As measured, undoped InGaZnO4 (phase not stated) has a band gap of 3.4 eV. At the DFT-PBEsol level, a neutral indium-on-gallium antisite defect in InGaZnO4 (R3m, rhombohedral) (calculated in a cell of 28 atoms) shows a calculated width of the largest electronic gap close to E_F of 1.067 eV and a calculated E_gap (HOMO-LUMO) of 1.067 eV. At the DFT-PBEsol level, Nb8Ni2SnSi (P422, tetragonal) shows a density of 8.467 g cm⁻³, an average nearest-neighbor distance of 2.551 angstrom, an a-axis lattice constant of 6.255 angstrom, a c of 5.051 angstrom, an average bond length from Si to its 10 closest atoms of 2.714 angstrom and an average bond length from Sn to its 10 closest atoms of 2.743 angstrom. According to DFT (LDA), a neutral La vacancy in FeB-type LaSi (Pnma) (32-atom cell) (remark: doubtful: the average over energy may be far from the value at the Fermi level itself, and can even change the other way) has an average DOS within approximately ±0.4 eV of the Fermi level of 0.769 states/eV per atom. In the lab, bulk Ta2O5 (Amm2) shows a band gap of 4.0 eV (powder, diffuse reflectance). At the HSE06@PBE level, the (001) surface of Ta2O5 (C2/m) (6.9 Å film) shows a calculated smallest valence-to-conduction band gap at the same k-point of 4.590 eV.